Calculated properties

Pb₃S₂Se (I4/mmm), (001) biaxial strain, ε∥ = +2.4%, ε⊥ = 0 / PBE / softest optical mode frequency at q = 0 (negative if unstable) -68.08 cm-1
moschelite (HgI) (I4/mmm), at 3 GPa / GLLB-SC / calculated band gap 1.32 eV [lab value: HgI (I4/mmm): band gap = 2.37 eV (at 300 K, by optical absorption, on a single crystal)]
ordered Sn₂.₂₅Si₀.₇₅O₄ (C222), -1.5% isotropic strain within the (001) plane / r²SCAN / calculated band gap 1.26 eV
MnFe₂Co₄Ni₅ (Pmmm), under 4 GPa pressure / r2SCAN+rVV10 / near-Fermi-level density of states (DOS, window half-width ≈ 0.4 eV) 0.672 states/eV per atom / spin polarization near EF -53.83 % / max. atomic spin moment ms 3.324 Bohr magnetons
Co4HfNbSi4 (Cmmm), +2.4% biaxial strain in the (010) plane / MACE-MPA-0 (machine-learned potential) / average volume per atom 13.3 Å^3/atom
MgZn2O3 (Cmc21) / MACE-MPA-0 (machine-learned potential) / formation enthalpy -1.97 eV per atom
NiCuAl₂ (P4/mmm), (110) biaxial strain, ε∥ = -4.5%, ε⊥ = 0 / PBE+D2 / near-Fermi-level density of states (DOS, window half-width ≈ 0.2 eV) 0.224 states/eV per atom / ⟨vF⟩ 9.204 10⁵ m/s
Ti₂PdPt (Pmm2) / EAM (force field) / average volume per atom 16.4 Å^3/atom
RuIr2Co (C2/m), -1.6% biaxial strain in the (001) plane / BLYP / near-Fermi-level density of states (DOS, window half-width ≈ 0.2 eV) 1.182 states/eV per atom / ⟨vF⟩ 4.233 10⁵ m/s / spin polarization near EF -2.46 % / max. atomic spin moment ms 0.957 Bohr magnetons
KLaSn2O6 (P4/mmm), +2% biaxial strain in the (110) plane, other dimensions held / PBEsol+SOC / elastic strain energy 11.91 meV atom⁻¹ / average in-plane stress (tensile positive) 6.755 GPa
Mg₃Lu (Pm-3m) / r2SCAN+rVV10 / c44 46.11 GPa / isotropic Poisson ratio (VRH) 0.353
SnGeSi2O8 (Cmm2), +0.8% biaxial strain in the (100) plane / PBEsol+D3 / harmonic mean of the directional hole effective masses 1.425 m₀
ordered In₀.₂Ga₀.₂Al₀.₆N (R3m) / r²SCAN / harmonic mean of the directional hole effective masses 0.719 m₀
ordered CdS₀.₅Se₀.₅ (P-4m2) / PBE / incompressibility 49 GPa
ScTaMo2 (P2/m) / PBEsol / calculated band gap 0.00 eV
BiSbSeTe₂, 2D form, biaxially strained in plane by +2% / PBE / EA 4.76 eV
Zn₃SeTe₂ (P3m1), -2% isotropic strain within the (0001) plane / PBEsol / average volume per atom 25.4 Å^3/atom
hexagonal TaB₂, +2.25% shear deformation between [11-20] and [1-100] / PBE / softest optical mode frequency at q = 0 (negative if unstable) 383.4 cm-1
Bi₂Se₃, 2D form / LAK / EA 4.94 eV
W4Se3Te5 (P3m1) / rSCAN (remark: doubtful: it includes the strain energy of another functional's geometry) / formation enthalpy -0.27 eV per atom
Mg4GeSiO8 (F-43m), on the lattice of Mg4PbSiO8 / PBE0 / calculated lowest direct bandgap 5.694 eV
Mn₃HgTe₄ (P-43m), under 2 GPa pressure / PW91 / max. atomic spin moment ms 4.091 Bohr magnetons
Pb₂BiTaO₆ (Pmm2) / r2SCAN+rVV10 (remark: doubtful: it includes the strain energy of another functional's geometry) / formation enthalpy -1.93 eV per atom
Zr₃WMo₂N₆ (P3m1), under 10 GPa pressure / r²SCAN / average volume per atom 10.8 Å^3/atom
Pb₂Ni₃F₁₀ (C2/m) / PBE+U / magnetic moment 0.00 μB/atom
ZnGeN₂ (P2₁/c) / r²SCAN (remark: doubtful: it includes the strain energy of another functional's geometry) / formation enthalpy -0.27 eV per atom
WNbRh₃Al₇ (P312) / PET-OMAD-S (machine-learned potential) / average volume per atom 14.8 Å^3/atom
Zr3PtS8 (R-3m), -3% biaxial strain in the (11-20) plane / rev-vdW-DF2 / calculated band gap 0.23 eV
Hf₂SnO₆ (Immm) / PBE / formation enthalpy -2.76 eV per atom
HfV₂H₄ (I4₁/a) / PBE / a-axis length 5.416 Å / cell parameter along the c axis 7.831 Å / calculated density 8.223 g/cc / average distance from each atom to its closest neighbor 1.831 Å / shortest center-to-vertex distance in the Hf coordination polyhedron 2.032 Å / longest Hf bond length in the first coordination shell 2.045 Å
monoclinic CsHSO₄ / PBE / shortest center-to-vertex distance in the O coordination polyhedron 1.030 Å / longest O bond length in the first coordination shell 1.550 Å
VO2F (P4/mmm), on the lattice of NbO2F / r²SCAN / average distance from each atom to its closest neighbor 1.956 Å / ⟨dNN⟩ (V site, 6-fold coordination) 1.966 Å